Calculated properties

At the DFT (r2SCAN) level, tetragonal CaMnZnP (No. 129) shows a volume of 20.1 Å³ per atom.
At the DFT (r2SCAN) level, monoclinic SrTaF7 (No. 11) shows a volume of 13.1 Å³ per atom.
At the DFT (r2SCAN) level, hexagonal ScCu2Ga (No. 194) shows a volume of 15.1 Å³ per atom. Experimentally, ScCu2Ga (Fm-3m) has a volume of 14.59 Å³/atom (diffraction).
At the r2SCAN+rVV10 level, triclinic C8H4FN3O3 (No. 2) shows a volume of 9.9 Å³ per atom. Experimentally, it has a volume of 10.57 Å³/atom (293 K, diffraction).
At the DFT (r2SCAN) level, SrCu3Ga (Imma) shows a volume of 18.9 Å³ per atom.
According to DFT (r2SCAN), SrMgPt2Ga (I-4m2) has a volume of 20.6 Å³ per atom.
According to DFT (r2SCAN), tetragonal TaW8 (No. 139) has a volume of 16.1 Å³ per atom.
According to DFT (r2SCAN), Sc2Ir5SiB2 (P4/mbm) has a volume of 13.1 Å³ per atom. As measured, it has a volume of 13.06 Å³/atom (diffraction).
According to DFT (r2SCAN), HfTiZnIn (P4mm) has a volume of 18.5 Å³ per atom.
According to DFT (r2SCAN), hexagonal NaClF2 (No. 194) has a volume of 16.8 Å³ per atom.
According to r2SCAN+rVV10, monoclinic FrRbVSe3 (No. 12) has a volume of 35.4 Å³ per atom.
At the DFT (r2SCAN) level, hexagonal Sc3Ni2CuAl3 (No. 189) shows a volume of 15.9 Å³ per atom.
According to DFT (r2SCAN), orthorhombic LaMgGa (No. 62) has a volume of 25.5 Å³ per atom. When LaMgGa (P-62m) is measured, the volume is 25.56 Å³/atom (diffraction).
According to r2SCAN+U, tetragonal MnFe2F8 (No. 121) has a volume of 11.4 Å³ per atom.
According to DFT (r2SCAN), YMgPt2Ga2 (P-3m1) has a volume of 18.2 Å³ per atom.
At the DFT (r2SCAN) level, RuSbAs (P2/m) shows a volume of 19.3 Å³ per atom.
At the DFT (r2SCAN) level, tetragonal Sr2Pd3ZnAs4 (No. 115) shows a volume of 20.1 Å³ per atom.
According to DFT (r2SCAN), monoclinic PtIn (No. 12) has a volume of 18.9 Å³ per atom.
At the r2SCAN+rVV10 level, rhombohedral Bi6SnTe10 (No. 166) shows a volume of 34.6 Å³ per atom.
At the DFT (r2SCAN) level, monoclinic Pb4EuSb3O13 (No. 8) shows a volume of 14.9 Å³ per atom.
At the r2SCAN+rVV10 level, orthorhombic AgBiSBr2 (No. 63) shows a volume of 25.8 Å³ per atom.
According to DFT (r2SCAN), monoclinic LaNiCu11 (No. 12) has a volume of 13.2 Å³ per atom.
According to r2SCAN+rVV10, CsKLiBi (R3m) has a volume of 41.8 Å³ per atom.
According to DFT (r2SCAN), orthorhombic Hf6FeZn5 (No. 71) has a volume of 17.4 Å³ per atom.